Ag2CuBr3 (P-3m1)
functional: PET-MAD-S 1.6 (machine-learned potential)
remark: without LO-TO splitting
ω_max(Γ): 148 cm-1

AlBNSb (P-6m2), on the lattice of AlBNAs
functional: PBE+D3(BJ)
remark: without LO-TO splitting
ω_max(Γ): 1148 cm-1

pyrargyrite (silver thioantimonite) (#161), at 1 GPa
functional: DFT (PBE)
remark: without LO-TO splitting
ω_max(Γ): 323 cm-1
measured: Ag3SbS3 (R3c) at ambient pressure: highest zone-centre phonon = 322 cm⁻¹ (powder, 77 K, infrared absorption)

MnFe2Co3 (#65)
functional: PET-OMat-S (machine-learned potential)
remark: without LO-TO splitting
ω_max(Γ): 300 cm-1

2H-WSe2 (P63/mmc), +1.6% biaxial strain in the (0001) plane, other dimensions held
functional: PBE+D3(BJ)
remark: without LO-TO splitting
ω_max(Γ): 301 cm-1
measured: unstrained WSe2 (P63/mmc): highest zone-centre phonon = 310 cm⁻¹ (resonant Raman scattering)

GeSi3 (#115), -3% biaxial strain in the (100) plane
functional: GFN1-xTB (tight binding)
remark: without LO-TO splitting
ω_max(Γ): 476 cm-1
measured: Si0.75Ge0.25 (diamond-type random alloy, Fd-3m): highest zone-centre phonon = 502 cm⁻¹ (film, 300 K, Raman scattering)

Ca3Pt3CdPb (#166)
functional: DFT (PBE)
remark: without LO-TO splitting
ω_max(Γ): 270 cm-1

SiGe (#187)
functional: DFT (PBE)
remark: without LO-TO splitting
ω_max(Γ): 469 cm-1
measured: Si0.5Ge0.5 (diamond-type random alloy, Fd-3m): highest zone-centre phonon = 490 cm⁻¹ (film, 300 K, Raman scattering)

SnSrHf2O6 (#25)
functional: DFT (PBE)
remark: without LO-TO splitting
ω_max(Γ): 727 cm-1

BaCoAgIn2 (#107)
functional: SevenNet-0 (machine-learned potential)
remark: without LO-TO splitting
ω_max(Γ): 174 cm-1

Cd5HgSTe5 (#8)
functional: Stillinger-Weber (force field)
remark: without LO-TO splitting
ω_max(Γ): 340 cm-1

Mg3Zn2CdS3Se3 (P31m), -1.2% uniaxial strain along [0001]
functional: DFT (PBEsol)
remark: without LO-TO splitting
ω_max(Γ): 344 cm-1

Zn2SeS (#115)
functional: DFT (PBE)
remark: without LO-TO splitting
ω_max(Γ): 295 cm-1

Pt2Fe3 (Immm)
functional: MACE-MPA-0 (machine-learned potential)
remark: without LO-TO splitting
ω_max(Γ): 201 cm-1

Cs2RbI3 (#139)
functional: DFT (PBE)
remark: without LO-TO splitting
ω_max(Γ): 64 cm-1

K2Cu2SeTe (P4mm)
functional: PET-OMAD-S (machine-learned potential)
remark: without LO-TO splitting
ω_max(Γ): 162 cm-1

Cd4SSe2Te (#156)
functional: SevenNet-0 (machine-learned potential)
remark: without LO-TO splitting
ω_max(Γ): 246 cm-1

Ga4Br7 (#166)
functional: PET-MAD-S 1.6 (machine-learned potential)
remark: without LO-TO splitting
ω_max(Γ): 284 cm-1

Fe5Pd (#164)
functional: MACE-MPA-0 (machine-learned potential)
remark: without LO-TO splitting
ω_max(Γ): 194 cm-1

BaPtIn (P-6m2)
functional: DFT (PBEsol)
remark: without LO-TO splitting
ω_max(Γ): 162 cm-1

Mg3ZnO4 (#221), at 10 GPa
functional: DFT (r2SCAN)
remark: without LO-TO splitting
ω_max(Γ): 571 cm-1

stishovite (silica) (#136), +3% uniaxial strain along [100]
functional: DFT (PBEsol)
remark: without LO-TO splitting
ω_max(Γ): 905 cm-1
measured: unstrained SiO2 (rutile (stishovite), P42/mnm): highest zone-centre phonon = 967 cm⁻¹ (Raman scattering)

YGa2N3 (#164)
functional: PET-MAD-S 1.6 (machine-learned potential)
remark: without LO-TO splitting
ω_max(Γ): 664 cm-1

PbCdSeTe (#160)
functional: MACE-MPA-0 (machine-learned potential)
remark: without LO-TO splitting
ω_max(Γ): 118 cm-1